Simulation summary

According to GGA-PBEsol, Ta3NbO10 (Amm2) (-3.6% biaxial strain in the (001) plane) has a lattice parameter along the a axis of 6.874 Å, a lattice parameter b of 6.888 Å, a c-axis lattice parameter of 9.710 Å, a ρ_calc of 5.748 g cm⁻³, an average nearest-neighbor distance of 1.858 Å and a shortest O–neighbor distance in the first coordination shell of 1.837 Å.

According to GGA-PBEsol, O₄TaY (P4̄m2, tetragonal) (at 12 GPa) has a lattice parameter along the a axis of 3.504 Å, a c-axis lattice parameter of 5.182 Å, a ρ_calc of 8.716 g cm⁻³, an average nearest-neighbor distance of 2.092 Å, a shortest Ta–neighbor distance in the first coordination shell of 2.026 Å and a maximum first-shell bond length around tantalum of 2.199 Å. In experiments on O4TaY (phase not stated) at ambient pressure, the density is 7.5 g/cm³ (Nb-activated phosphor).

According to GGA-PBE, Co₂Er₆Sn (Immm, orthorhombic) has a lattice parameter along the a axis of 9.383 Å, a lattice parameter b of 9.494 Å and a c-axis lattice parameter of 9.863 Å.

According to GGA-PBE, AlH₃ (R3̄c, rhombohedral) (-0.8% biaxial strain in the (0001) plane) (remark: doubtful) has a lattice parameter along the a axis of 4.455 Å. In experiments on unstrained AlH3 (α, R-3c), a = 4.449, c = 11.804 Å.

At the r²SCAN level, a nanosheet of Bi₂InSbTe₆ shows a lattice parameter along the a axis of 4.348 Å, a lattice parameter b of 7.536 Å, an average nearest-neighbor distance of 3.005 Å and a height difference Δz between the highest and lowest atoms of 7.424 Å.

According to GGA-PBE, Ge₆Mn₂Zr₃ (Pmmn, orthorhombic) has a lattice parameter along the a axis of 5.393 Å, a lattice parameter b of 7.975 Å and a c-axis lattice parameter of 8.755 Å.

At the GGA-PBEsol level, Co₂FeMn (Imm2, orthorhombic) shows a lattice parameter along the a axis of 2.791 Å, a lattice parameter b of 3.958 Å, a c-axis lattice parameter of 8.015 Å, a ρ_calc of 8.575 g cm⁻³, an average nearest-neighbor distance of 2.416 Å and a shortest Fe–neighbor distance in the first coordination shell of 2.411 Å.

At the GGA-PBEsol level, CuSn₂Zr (P4/nmm, tetragonal) shows a lattice parameter along the a axis of 4.134 Å, a c-axis lattice parameter of 9.148 Å, a ρ_calc of 8.332 g cm⁻³ and an average nearest-neighbor distance of 2.786 Å. Experimentally, CuSn2Zr (P4/nmm) has a = 4.135 Å.

At the GGA-PBEsol level, TiWO5 (Pmc21) shows a lattice parameter along the a axis of 3.381 Å, a lattice parameter b of 11.71 Å, a c-axis lattice parameter of 5.615 Å, a ρ_calc of 4.656 g cm⁻³ and an average nearest-neighbor distance of 1.791 Å.

According to GGA-PBEsol, NbGa3 (I4/mmm) (at 10 GPa) has a lattice parameter along the a axis of 3.699 Å, a c-axis lattice parameter of 8.478 Å, a ρ_calc of 8.648 g cm⁻³, an average nearest-neighbor distance of 2.616 Å, a shortest Ga–neighbor distance in the first coordination shell of 2.616 Å and a maximum first-shell bond length around gallium of 2.813 Å. When NbGa3 (I4/mmm) at ambient pressure is measured, a = 3.793, c = 8.705 Å (293 K, diffraction).

According to PBE+U, B₄FeO₇ (Cmcm, orthorhombic) has a lattice parameter along the a axis of 10.93 Å, a lattice parameter b of 6.653 Å and a c-axis lattice parameter of 5.233 Å. In experiments on B4FeO7 (Cmcm), a = 10.883 Å (single crystal, single-crystal diffraction, on the paper's own axes).

According to PBE+D3(BJ), Hf₂S₃Se₃Ti (P3m1, trigonal) (-1.2% biaxial strain in the (0001) plane) has a lattice parameter along the a axis of 3.548 Å, a c-axis lattice parameter of 17.61 Å, a ρ_calc of 6.383 g cm⁻³, an average nearest-neighbor distance of 2.531 Å, a shortest Ti–neighbor distance in the first coordination shell of 2.425 Å and a maximum first-shell bond length around titanium of 2.586 Å.

According to GGA-PBEsol, ordered NiGe₀.₅Si₀.₅ (Pmc2₁, orthorhombic) has a lattice parameter along the a axis of 3.420 Å, a lattice parameter b of 5.631 Å, a c-axis lattice parameter of 5.180 Å, a ρ_calc of 7.260 g cm⁻³, an average nearest-neighbor distance of 2.292 Å and a shortest Ge–neighbor distance in the first coordination shell of 2.316 Å.

At the GGA-PBE level, ordered In₀.₇₅Al₀.₂₅P (Amm2, orthorhombic) (-2% uniaxial strain along [010]) shows a lattice parameter along the a axis of 4.131 Å, a lattice parameter b of 8.096 Å, a c-axis lattice parameter of 11.80 Å, a ρ_calc of 4.167 g cm⁻³, an average nearest-neighbor distance of 2.470 Å and a shortest Al–neighbor distance in the first coordination shell of 2.398 Å.

At the GGA-PBEsol level, Ge2STe (Pm) (+2% biaxial strain in the (001) plane) shows a lattice parameter along the a axis of 4.259 Å, a lattice parameter b of 4.043 Å, a c-axis lattice parameter of 5.827 Å, a ρ_calc of 5.073 g cm⁻³, an average nearest-neighbor distance of 2.560 Å and a shortest Ge–neighbor distance in the first coordination shell of 2.417 Å.

At the r²SCAN level, AuCoSn₂ (P3m1, trigonal) (+1% biaxial strain in the (0001) plane) shows a lattice parameter along the a axis of 4.150 Å, a c-axis lattice parameter of 15.79 Å, a ρ_calc of 10.43 g cm⁻³, an average nearest-neighbor distance of 2.596 Å, a shortest Co–neighbor distance in the first coordination shell of 2.375 Å and a maximum first-shell bond length around cobalt of 2.682 Å.

At the PBE+D3(BJ) level, 1T-Se₂Sn (P3̄m1, trigonal) (+1.5% uniaxial strain along [11-20]) shows a lattice parameter along the a axis of 3.847 Å, a c-axis lattice parameter of 5.965 Å, a ρ_calc of 5.955 g cm⁻³, an average nearest-neighbor distance of 2.725 Å, a shortest Se–neighbor distance in the first coordination shell of 2.725 Å and a maximum first-shell bond length around selenium of 2.744 Å. As measured, unstrained Se2Sn (CdI2 type (C6), P-3m1) has a = 3.811 Å. As measured, unstrained Se2Sn (trigonal, P-3m1) has a density of 6.01 g/cm³.

At the r²SCAN level, a nanosheet of ordered WS₀.₅Se₁.₅ shows a lattice parameter along the a axis of 3.282 Å, a lattice parameter b of 5.680 Å, an average nearest-neighbor distance of 2.472 Å, a height difference Δz between the highest and lowest atoms of 3.379 Å, a shortest S–neighbor distance in the first coordination shell of 2.407 Å and a maximum first-shell bond length around sulfur of 2.416 Å.

At the GGA-PBE level, NiSiZr (Pnma, orthorhombic) shows a lattice parameter along the a axis of 6.482 Å, a lattice parameter b of 3.810 Å and a c-axis lattice parameter of 7.294 Å. When NiSiZr (Pnma) is measured, a = 6.47, b = 3.815, c = 7.263 Å (quoted from experiment, on the paper's own axes).

At the GGA-PBEsol level, C49 Si₂Ti (Cmcm, orthorhombic) (-1.5% uniaxial strain along [010]) shows a lattice parameter along the a axis of 3.529 Å, a lattice parameter b of 13.15 Å, a c-axis lattice parameter of 3.563 Å, a ρ_calc of 4.181 g cm⁻³, an average nearest-neighbor distance of 2.488 Å and a shortest Si–neighbor distance in the first coordination shell of 2.393 Å. Measurements on Si2Ti (Cmcm) find a = 3.55, b = 13.49, c = 3.55 Å (film, X-ray diffraction, on the paper's own axes). Measurements on unstrained Si2Ti (C49, Cmcm) find a density of 3.85 g/cm³ (X-ray).

At the r²SCAN level, GeMgSb₂Zn (P6̄m2, hexagonal) (at 0.5 GPa) shows a lattice parameter along the a axis of 4.234 Å, a c-axis lattice parameter of 16.81 Å, a ρ_calc of 5.164 g cm⁻³, an average nearest-neighbor distance of 2.650 Å, a shortest Zn–neighbor distance in the first coordination shell of 2.477 Å and a maximum first-shell bond length around zinc of 2.638 Å.

According to GGA-PBEsol, a sheet of FeCrO4 has a lattice parameter along the a axis of 2.818 Å, a lattice parameter b of 4.925 Å, an average nearest-neighbor distance of 1.881 Å, a height difference Δz between the highest and lowest atoms of 1.899 Å, a shortest Fe–neighbor distance in the first coordination shell of 1.875 Å and a maximum first-shell bond length around iron of 1.895 Å.

According to GGA-PBE, InGa2AlO6 (R3) (+1% uniaxial strain along [0001]) has a lattice parameter along the a axis of 5.108 Å, a c-axis lattice parameter of 13.88 Å, a ρ_calc of 5.990 g cm⁻³, an average nearest-neighbor distance of 1.951 Å, a shortest O–neighbor distance in the first coordination shell of 1.892 Å and a maximum first-shell bond length around oxygen of 2.151 Å.

At the GGA-PBE level, Cu₅La₂Ni₅ (Pmmm, orthorhombic) shows a lattice parameter along the a axis of 3.970 Å, a lattice parameter b of 5.129 Å and a c-axis lattice parameter of 8.851 Å.